DFT results

Formula  Space group  System  measured  Method  Remark  Result
N3Ti2Zr  I4/mmm, tetragonal  -  -  optB88-vdW  -  density of states within about 0.2 eV of the Fermi level 0.394 states/eV per atom
Ir2Sb  Fm-3m, cubic  -  -  r²SCAN  -  elastic constant C44 64.91 GPa; Drude plasma energy (mean over directions) 6.935 eV; resistivity times mean free path, ρλ (mean over directions) 10.60 10⁻¹⁶ Ω m²; Poisson's ratio (Hill average) 0.353; longitudinal speed of sound in a polycrystal 4.506 km/s; transverse speed of sound in a polycrystal 2.147 km/s
Pt2Si  I4/mmm, tetragonal  -  volume = 15.49 Å³/atom (diffraction)  GGA-PBEsol  -  volume 15.3 Å³ per atom
AsBrCa2  R-3m, rhombohedral  on the lattice of Ca2AsI  -  GGA-PBEsol  -  calculated band gap 1.42 eV
D022 TiAl3  I4/mmm  -  -  GGA-PBEsol  -  resistivity times mean free path, ρλ (in the basal plane) 14.11 10⁻¹⁶ Ω m²; resistivity times mean free path, ρλ (along c) 15.28 10⁻¹⁶ Ω m²
HfRu  Pm-3m, cubic  on the lattice of TiRu  -  GGA-PBEsol  -  resistivity at 300 K 3.5 μΩ cm
α-Sc  -  -  volume = 24.97 Å³/atom (diffraction)  GGA-PBEsol  -  volume 23.6 Å³ per atom
wurtzite MgSe  P6_3mc, hexagonal  -2% biaxial strain in the (0001) plane  -  GGA-PBEsol  without LO-TO splitting  highest zone-center phonon frequency 303 cm⁻¹
CSi3  R3m, rhombohedral  -  -  GFN1-xTB (tight binding)  -  volume 16.3 Å³ per atom
IO3Rb  R3m, rhombohedral  -  band gap = 4.0 eV (powder)  rSCAN  -  calculated band gap 3.20 eV
CN2VZr2  P-3m1, trigonal  -  -  r²SCAN  doubtful  formation energy -1.32 eV per atom
NiH  Fm-3m  -  -  PET-OMAD-S (machine-learned potential)  -  volume 6.2 Å³ per atom
TeZn  -  +0.5% biaxial strain in the (001) plane  unstrained TeZn (F-43m): volume = 28.22 Å³/atom (diffraction)  LAK  -  volume 30.2 Å³ per atom
cubic Ag2O  -  at 3 GPa  Ag2O (Pn-3m) at ambient pressure: volume = 17.50 Å³/atom (diffraction)  WC  -  volume 17.1 Å³ per atom
VZr  Pm-3m, cubic  -  -  GGA-PBEsol  -  density 6.643 g/cm³; mean distance to the nearest neighbour 2.847 Å; mean distance from V to its 8 nearest neighbours 2.847 Å; mean distance from Zr to its 8 nearest neighbours 2.847 Å
rock-salt NaBr  Fm-3m  -0.5% biaxial strain in the (110) plane  unstrained NaBr (NaCl structure, Fm-3m): band gap = 7.5 eV  GW (G0W0@PBE)  -  calculated smallest direct gap 6.622 eV
BN  F-43m, cubic  +3% biaxial strain in the (110) plane, other dimensions held  -  GGA-PBE  -  mean electron effective mass 0.39 electron masses
FLi  -  +1% uniaxial strain along [001]  unstrained FLi (NaCl structure, Fm-3m): band gap = 13.6 eV  GW (G0W0@PBE)  -  calculated smallest direct gap 13.45 eV
AlIn2N3  I-4m2, tetragonal  -  -  GGA-PBEsol  -  lattice constant a 3.366 Å; lattice constant c 14.38 Å; density 6.087 g/cm³; mean distance to the nearest neighbour 2.035 Å
Br3ClNa4  Pm-3m, cubic  -  -  rSCAN  -  volume 25.2 Å³ per atom
HgTe  F-43m, cubic  at 8 GPa  HgTe (F-43m) at ambient pressure: band gap = 0.0 eV (300 K)  HSE  -  calculated smallest direct gap 0.458 eV
fluorite-type AuGa2  -  -  Debye temperature = 192 K (CaF2 type, calorimetric, from 1.4-4.2 K heat capacity, low-temperature calorimetry)  GGA-PBEsol  -  elastic Debye temperature 174.2 K
C2HfW  P-6m2, hexagonal  -  -  GGA-PBE  -  formation energy -0.15 eV per atom
InNaO2  R-3m, rhombohedral  +1% uniaxial strain along [0001]  unstrained InNaO2 (rhombohedral delafossite, R-3m): a = 3.235 Å (hexagonal setting)  GGA-PBEsol  -  lattice constant a 3.241 Å; lattice constant c 16.55 Å; density 5.620 g/cm³; mean distance to the nearest neighbour 2.271 Å; shortest distance from In to its first shell of neighbours 2.211 Å; longest distance from In to its first shell of neighbours 2.211 Å